| compound | symmetry | functional | remark | result | measured |
|---|---|---|---|---|---|
| mercury(I) sulfate (Hg2SO4) | P2/c | optB88-vdW | - | formation energy per atom -0.99 eV atom⁻¹ | formation enthalpy -743.1 kJ/mol, or -1.1 eV/atom (monoclinic, 298 K) |
| inverse spinel iron orthotitanate | Imma | DFT-r2SCAN | - | cohesive energy 5.77 eV atom⁻¹ | - |
| ZrIrSn | P-62c | HSEsol | - | a 7.279 Å; lattice parameter c 7.288 Å | a = 7.321, c = 7.322 Å (single crystal, single-crystal X-ray diffraction) |
| silver aluminum telluride (AgAlTe2) | I-42d | LAK | - | calculated band gap 1.72 eV | band gap 2.35 eV |
| NaCl-type neodymium nitride | - | SCAN | 4f levels left out | calculated smallest direct gap 0.19 eV | - |
| rock-salt potassium fluoride | - | DFT-r2SCAN | - | average volume per atom 18.8 Å³ per atom | volume 19.11 Å³/atom (diffraction) |
| antiperovskite tetrairon nitride | - | DFT (LDA) | - | formation energy per atom -0.09 eV atom⁻¹ | formation enthalpy -12 kJ/mol (powder, 298 K, oxide-melt solution calorimetry) |
| Na2Ti2Sb2O | I4/mmm | LAK | - | formation energy per atom -1.17 eV atom⁻¹ | - |
| geversite (platinum diantimonide) | - | DFT-HSE06 | - | formation energy per atom -0.61 eV atom⁻¹ | formation enthalpy -161 kJ/mol (at 298 K, by direct synthesis calorimetry) |
| thallium gallium telluride (TlGaTe2) | I4/mcm | vdW-DF3-opt2 | - | formation energy per atom -0.35 eV atom⁻¹ | - |
| KPb2Cl5 | P21/c | r2SCANh | it relaxed far from the starting structure | formation energy per atom -1.63 eV atom⁻¹ | - |
| beryllium (Be) | P63/mmc | DFT-HSE06 | - | isotropic shear modulus 168 GPa; Young's modulus (isotropic average) 348 GPa; ν (polycrystalline) 0.0361; elastic constant C11 322 GPa; elastic constant C12 25.2 GPa; elastic constant C13 8.4 GPa | shear modulus 138 GPa (polycrystal, commercial sheet), Young's modulus 287 GPa (293 K), Poisson's ratio 0.08 (I-70-A optical grade), C11 292.3 GPa (hcp, single crystal), C12 27.7 GPa (hexagonal), C13 14 GPa (single crystal, 298 K, adiabatic) |